DFT results

Task: estimate the optB88-vdW result for 2H-SiC (space group P63mc).
Answer: mean atomic volume 11 A^3/atom
When SiC (P63mc) is measured, the volume is 10.34 Å³/atom (diffraction).

Q: What does DFT (PBEsol) give for MnPtSn (space group P42/mmc)?
A: The mean atomic volume is 20 A^3/atom.
When MnPtSn (F-43m) is measured, the volume is 20.47 Å³/atom (diffraction).

Task: estimate the PET-MAD-S 1.6 (machine-learned potential) result for niobium(IV) carbide (space group #187).
Answer: mean atomic volume 12 A^3/atom
Experimentally, NbC (Fm-3m) has a volume of 11.16 Å³/atom (diffraction).

Q: What does DFT (PBEsol) give for willemite-II trisilicon tetranitride (space group #220)?
A: The mean atomic volume is 10 A^3/atom.
As measured, Si3N4 (P63/m) has a volume of 10.40 Å³/atom (295 K, diffraction).